Cs2NaYCl6 (Fm-3m): calculated and measured properties

### Highest zone-center phonon (calculated without LO-TO splitting)
| source | value | notes |
|---|---|---|
| GGA-PBE | 270.6 cm⁻¹ | calculated |
| r2SCAN+rVV10 | 295 cm⁻¹ | calculated |
| GGA-PBEsol | 285.1 cm⁻¹ | calculated |
| experiment | 285 cm⁻¹ | Raman spectroscopy |